DFT results

tetragonal Pt₂Si was studied in rev-vdW-DF2, where its density of states within about 0.2 eV of the Fermi level equals 0.252 states/eV per atom and its mean Fermi velocity equals 10.56 10⁵ m/s.

half-Heusler NiLuSb (F4̄3m) (pressure: 4 GPa) was studied in vdW-DF, where its calculated smallest direct gap equals 1.275 eV.

Within PET-OMAD-S (machine-learned potential), Sr3PdAs4 (Immm) is found to have a volume of 26.4 Å³ per atom.

Within r2SCAN, AlMoTi₂C₂ (P3m1) is found to have a resistivity at 300 K of 44.7 μΩ cm.

In6N5As (P31m) was studied in GAM, where its volume equals 18.4 Å³ per atom.

GaAgZr₄ (I422) was studied in r2SCAN, where its formation energy equals -0.24 eV per atom.

Within r2SCAN+rVV10, Ga₆AuLa (P4/mmm) (-1% biaxial strain parallel to (100)) is found to have a calculated band gap of 0.00 eV.

Within revTPSS, chalcopyrite BeGeN₂ is found to have a mean electron effective mass of 0.36 electron masses.

Al₂GaInN₄ (C2/m) (pressure: 4 GPa) was studied in r2SCAN (remark: without LO-TO splitting), where its highest zone-center phonon frequency equals 723 cm⁻¹.

IrNaCs₂Cl₆ (Fm3̄m) (+1.6% strain along the [110] axis, no transverse cell relaxation) was studied in r2SCAN+D3(BJ), where its lowest optical phonon at the zone centre (negative if imaginary) equals 51.37 cm⁻¹, its mean electronic relative permittivity equals 3.095 and its long-wavelength refractive index (mean over directions) equals 1.759.

Within AM05, Mo₃Ge₄Si₂ (C222) is found to have a volume of 14.2 Å³ per atom.

Within r2SCAN+D4, CdI2-type SiS₂ (P3̄m1) (pressure: 3 GPa) is found to have a calculated smallest direct gap of 2.362 eV.

Within rVV10, BiSb₃Se₆ (Cm) is found to have a formation energy of -0.28 eV per atom.

Within r2SCAN, Sr₄SbTe₂Cl (I4/mmm) (-2.4% biaxial strain parallel to (100)) is found to have a calculated smallest direct gap of 1.272 eV.

Co₃SnGe₂ (P6/mmm) was studied in PET-OMat-S (machine-learned potential) (remark: without LO-TO splitting), where its highest zone-center phonon frequency equals 301 cm⁻¹.

Cd₃MgO₄ (P4̄3m) was studied in PBEsol+D3, where its lowest optical phonon at the zone centre (negative if imaginary) equals 74.42 cm⁻¹.

Within LDA, ZnMg₃O₄ (P4/mmm) is found to have a volume of 9.1 Å³ per atom.

Within PBEsol, AgCu₃Ta₆ (Amm2) is found to have a bulk modulus of 194 GPa.

NiS (R3̄m) was studied in HSE06, where its calculated band gap equals 0.00 eV. As measured, NiS (hexagonal NiAs-type, low-temperature phase, P63/mmc) has a band gap of 0.15 eV (single crystal, optical reflectivity).

Nb₂Ta₂CN (P3m1) (-2% biaxial strain parallel to (0001)) was studied in r2SCAN+SOC, where its volume equals 13.4 Å³ per atom.

Zn₂Cu₂La (I4/mmm) was studied in HSE06, where its density of states within about 0.2 eV of the Fermi level equals 0.519 states/eV per atom.

Within LDA, Ni₂Ta₅ (I4/mmm) is found to have a density of states within about 0.2 eV of the Fermi level of 0.927 states/eV per atom.

1T-TiS₂ (+2% strain along the [112̄0] axis, no transverse cell relaxation) was studied in GFN1-xTB (tight binding) (remark: doubtful: it relaxed to a cell whose proportions differ from the given one's by over 8%), where its density of states within about 0.2 eV of the Fermi level equals 1.745 states/eV per atom, its mean Fermi velocity equals 0.490 10⁵ m/s, its energy relative to the unstrained cell equals 2.682 meV/atom and its uniaxial stress, positive in tension equals 2.204 GPa.

Within r2SCAN, ZrAs (R3m) is found to have a volume of 20.5 Å³ per atom. Experimentally, ZrAs (P63/mmc) has a volume of 20.16 Å³/atom (diffraction).